Simulation summary

compound; symmetry; case; method; remark; result; measured
Ti7HfSi8; Fmmm, orthorhombic; neutral V_Si (site 2 of 2), 32-atom supercell; DFT (PBEsol); -; density of states within about 0.4 eV of the Fermi level 0.667 states/eV per atom; -
HfO2 (hafnium dioxide); Pbca, orthorhombic; (001) surface plane, d_slab = 15.1 Å; HSE06@PBE; -; calculated smallest direct gap 5.153 eV; bulk HfO2 (phase not stated): smallest direct gap = 5.9 eV
YRu2Si2; I4/mmm; neutral Y-on-Ru antisite, 25-atom cell, from the pure elements; DFT (r2SCAN); -; formation energy 3.49 eV; -
SnGeO4; Cmmm; -; DFT (PBEsol); -; volume 10.8 Å³ per atom; -
Zr2CN; P4/nmm; -; SevenNet-0 (machine-learned potential); -; volume 12.7 Å³ per atom; -
ZnSnTe2; R3m, rhombohedral; Cu_Zn, 1 in every 7 substituted; PBE+D3(BJ); -; substitution energy 0.79 eV; -
Ga3P2As; P3m1, trigonal; (11-20) surface plane, d_slab = 3.9 Å; DFT (PBEsol); -; electron affinity 3.77 eV; -
cubic perovskite potassium trifluorozincate; Pm-3m, cubic; -; DFT (PBE); -; lattice constant a 4.128 Å; a = 4.06 Å (perovskite, cubic or pseudocubic cell)
Ag3Ca3AsP2; P-6, hexagonal; -; SevenNet-0 (machine-learned potential); -; bulk modulus 64 GPa; -
Pb2SSe; P3m1; -; DFT (r2SCAN); doubtful: it includes the strain energy of another functional's geometry; formation energy -0.56 eV per atom; -
Ba2Sr2HfZr3O12; P4mm; -; DFT (LDA); doubtful; hole mass (harmonic mean over directions) 1.204 m_e; -
rutile TiO2; P42/mnm; Ta substituting for Ti, 1 in 8; DFT (LDA); -; "lattice constant a 4.581 Å; lattice constant c 2.932 Å; mean distance from the doped site to its 6 nearest neighbours 1.966 Å; change in volume per atom 1.971 %"; -
Sb2S3 (antimony(III) sulfide); R-3m, rhombohedral; atomically thin sheet, 3-layer; HSEsol; -; calculated band gap 0.83 eV; bulk Sb2S3 (orthorhombic, Pnma): band gap = 1.72 eV (298 K, direct)
Ga3AlP2As2; Pm, monoclinic; -; DFT (PBEsol); -; "highest zone-centre vibration of the computed cell 428.2 cm⁻¹; energy of mixing from Al2PAs and Ga2PAs in the Pmc21 structure 3.378 meV/atom"; -
Al2GaInN4; Pm, monoclinic; neutral In_Ga, 32-atom supercell; DFT (r2SCAN); -; "mean outward shift of the defect site's first shell of neighbours 0.154 Å; largest shift of a host atom 0.162 Å"; -
HfTi2CN2; P3m1, trigonal; (0001) biaxial strain, ε∥ = +1%; DFT (PBEsol); -; density of states within about 0.4 eV of the Fermi level 0.352 states/eV per atom; -
Ni2KSe2; I4/mmm, tetragonal; (100) surface plane, d_slab = 3.9 Å; DFT (PBEsol); -; surface energy 0.40 J/m²; -
AlLu2Y3O9; P31m, trigonal; -; DFT (PBEsol); -; hole mass (harmonic mean over directions) 1.058 m_e; -
Nb5TaN6; P-6, hexagonal; -; DFT (PBEsol); doubtful; density of states within about 0.4 eV of the Fermi level 0.143 states/eV per atom; -
AgCa; Cmcm, orthorhombic; -; DFT (PBE); -; calculated band gap 0.00 eV; -
Zn2HgMg2Te5; R3m, rhombohedral; -; DFT (PBE); -; formation energy -0.55 eV per atom; -
In5P2Sb3; Imm2, orthorhombic; (100) surface plane, d_slab = 8.9 Å; DFT (r2SCAN); -; ionization energy 5.03 eV; -
In2CS; P3m1, trigonal; at a (0001) biaxial strain of +1%, indices referred to the ordered structure's axes; r²SCAN0; -; "calculated widest gap near the Fermi level 1.256 eV; calculated gap between filled and empty levels 1.256 eV"; -
monoclinic zirconium oxide; P2_1/c, monoclinic; -; DFT (PBEsol); -; volume 11.6 Å³ per atom; volume = 11.88 Å³/atom (diffraction)
alpha-PbO2-type germanium oxide; -; -; PBE0; -; "calculated widest gap near the Fermi level 4.624 eV; calculated gap between filled and empty levels 4.624 eV"; GeO2 (amorphous): optical gap = 5.6 eV (absorption edge, fused glass)
AlInN2; R3m, rhombohedral; (11-20) surface plane, d_slab = 10.0 Å; DFT (PBE); -; "mean distance to the nearest neighbour 1.933 Å; distance between the film's outermost nuclei 8.799 Å; shortest distance between two atoms 1.821 Å"; -
Ge2STe; Cm; (010) surface, 10.0 Å film; PET-OMat-S (machine-learned potential); -; surface energy 0.30 J/m²; -
Mo2S3Se; P3m1, trigonal; neutral V_S (site 2 of 3), 24-atom supercell; GFN1-xTB (tight binding); doubtful: it relaxed to a cell whose proportions differ from the given one's by over 8%; "calculated widest gap near the Fermi level 0.335 eV; calculated gap between filled and empty levels 0.335 eV"; Mo2S3Se (alloy, P63/mmc): optical gap = 1.79 eV (1 layer, photoluminescence)
Ca3SSe2; P-6m2; -; PET-OMat-S (machine-learned potential); -; bulk modulus 49 GPa; -
Ga3NAs2; I-4m2, tetragonal; (100) surface plane, d_slab = 3.8 Å; DFT (PBE); -; surface energy 0.36 J/m²; -
Zr2Se3S; -; sheet; GFN1-xTB (tight binding); doubtful: the cell and its end members may not have kept one structure; energy of mixing from ZrS2 and ZrSe2 as such sheets -15.42 meV/atom; -
Mg2SiGeO6; Cm, monoclinic; -; DFT (PBEsol); -; formation energy -2.55 eV per atom; -